DFT results

DFT-PBEsol predicts that orthorhombic MnCo (space group Pmmn) (on the lattice of MnIr) has an electronic DOS in a window of about ±0.4 eV centered on the Fermi energy of 1.400 states/eV per atom, a DOS spin polarization near EF of -28.43 %, a maximum phonon frequency at Γ (simulation cell) of 201.7 cm-1 and a largest local magnetic moment (spin contribution) of 2.914 μB. DFT (r2SCAN) gives monoclinic Zn8S6TeSe (space group Pm) an E_form of -0.90 eV per atom. DFT (r2SCAN) gives orthorhombic SiO2 (space group Ama2) (remark: without LO-TO splitting) a highest Γ-point phonon frequency of 1211 cm-1. Measurements on SiO2 (P42/mnm) find a highest zone-centre phonon of 966.2 cm⁻¹ (Raman). MS-B86bl gives cubic ScCu4Al (space group F-43m) an E_form of -0.32 eV per atom. DFT-PBEsol predicts that monoclinic Al2B2SbAs3 (space group Cm) has an E_form of 0.09 eV per atom. DFT-PBEsol predicts that tetragonal RbNaCdS2 (space group I-4m2) has a mh* (harmonic average over directions) of 0.671 m_e, an isotropic shear modulus μ (Hill approximation) of 9.36 GPa, a VRH Young's modulus of 24.75 GPa, an elastic stiffness constant C11 of 56.15 GPa and an elastic stiffness constant C12 of 11.54 GPa. DFT (r2SCAN) predicts that In6AlAs6Sb (space group R3m) (at 1 GPa) has a lattice constant a of 4.295 Å, a c lattice constant of 73.85 Å, a theoretical density of 5.436 g cm⁻³, a mean NN distance of 2.606 Å, a shortest As nearest-neighbour distance of 2.441 Å and a longest As–neighbour distance in the first coordination sphere of 2.633 Å. DFT-PBEsol predicts that In3AlN2SbP (space group Cm) has an electronic DOS in a window of about ±0.4 eV centered on the Fermi energy of 0.120 states/eV per atom and a maximum phonon frequency at Γ (simulation cell) of 648.0 cm-1.